DFT results

Crystal	Symmetry	Case	expt.	Functional	Result
CoFe2Mn3	No. 10	biaxially strained by -0.5% in the (010) plane	-	optB86b-vdW	density of states within about 0.4 eV of the Fermi level 1.304 states/eV per atom; largest spin moment on one atom 1.135 μB
CoPd3Pt3	No. 160	spin-paired calculation	-	r²SCAN	density of states within about 0.4 eV of the Fermi level 1.603 states/eV per atom
AlIn5N4Sb2	No. 25	-	-	r²SCAN	density of states within about 0.4 eV of the Fermi level 0.189 states/eV per atom
Ru4Si6Y	No. 121	-	-	vdW-DF-cx	density of states within about 0.4 eV of the Fermi level 0.371 states/eV per atom
C24H12Cl4N4O2S8	P-1	at 3 GPa	-	r²SCAN+D3(BJ)	density of states within about 0.4 eV of the Fermi level 0.069 states/eV per atom
GaGe2Zr5	No. 140	-	-	r²SCAN	density of states within about 0.4 eV of the Fermi level 0.813 states/eV per atom
BaSe3Y2	No. 164	ordered P-3m1 structure	-	r²SCAN+rVV10	density of states within about 0.4 eV of the Fermi level 0.391 states/eV per atom
CdCo6Hf4Mg3	No. 6	-	-	HISS	density of states within about 0.4 eV of the Fermi level 0.548 states/eV per atom
Ag2MgSe4Te	No. 74	Imma site ordering, fraction of unlike pairs = 62%	-	SCAN+rVV10	density of states within about 0.4 eV of the Fermi level 0.391 states/eV per atom
MoNb2S8Ta	No. 187	-	-	r²SCAN+rVV10	density of states within about 0.4 eV of the Fermi level 0.507 states/eV per atom
HfMo3Se2Te6	No. 156	-	-	HSE12	density of states within about 0.4 eV of the Fermi level 0.089 states/eV per atom
AlSn3Y12	No. 123	[110]–[001] shear strain: +3.38%	-	GGA-PBEsol	density of states within about 0.4 eV of the Fermi level 1.191 states/eV per atom; energy relative to the unstrained cell 3.700 meV/atom; shear stress 1.308 GPa
Ga5Pd	No. 140	-	-	DFT-LDA	density of states within about 0.4 eV of the Fermi level 0.265 states/eV per atom
Co2Cu2Ni	No. 2	-	-	optPBE-vdW	density of states within about 0.4 eV of the Fermi level 1.006 states/eV per atom; spin polarisation near the Fermi level -62.87 %; largest spin moment on one atom 1.576 μB
BaTiRuO6	P-31m	-	-	r²SCAN	density of states within about 0.4 eV of the Fermi level 0.770 states/eV per atom
Fe6IrPtTi8	No. 139	biaxially strained by -3% in the (110) plane, cell otherwise fixed	-	GGA-PBEsol	density of states within about 0.4 eV of the Fermi level 0.758 states/eV per atom; energy relative to the unstrained cell 39.56 meV/atom; mean in-plane stress, positive in tension -17.20 GPa
LaMn7O12	No. 204	-	LaMn7O12 (C2/m): ordered moment = 3.86 μB (for Mn, the largest, on the A-site manganese, at 1.5 K, by neutron diffraction, on a powder)	r²SCAN	density of states within about 0.4 eV of the Fermi level 0.158 states/eV per atom; spin polarisation near the Fermi level 99.51 %; largest spin moment on one atom 3.901 μB
CaMgAg3AuIn2	R-3m	-	-	DFT-LDA	density of states within about 0.4 eV of the Fermi level 0.315 states/eV per atom
NiSbV	No. 194	-	-	r²SCAN	density of states within about 0.4 eV of the Fermi level 0.757 states/eV per atom; spin polarisation near the Fermi level 6.29 %; largest spin moment on one atom 1.629 μB
PdPtZr10	No. 12	-	-	DFT-LDA	density of states within about 0.4 eV of the Fermi level 1.270 states/eV per atom
Ni2PtRu3	No. 51	in the Fe3PtNi2 lattice	-	GGA-PBEsol	density of states within about 0.4 eV of the Fermi level 1.285 states/eV per atom
IrPtRu4W2	No. 5	ordered C2 structure	-	r²SCAN	density of states within about 0.4 eV of the Fermi level 0.505 states/eV per atom; energy relative to the Amm2 order -2.898 meV/atom
BaAgNiAl5	C2/m	+1.5% uniaxial strain along [010]	-	optPBE-vdW	density of states within about 0.4 eV of the Fermi level 0.328 states/eV per atom
YAl5As5Se	P1	-	-	HSE	density of states within about 0.4 eV of the Fermi level 0.136 states/eV per atom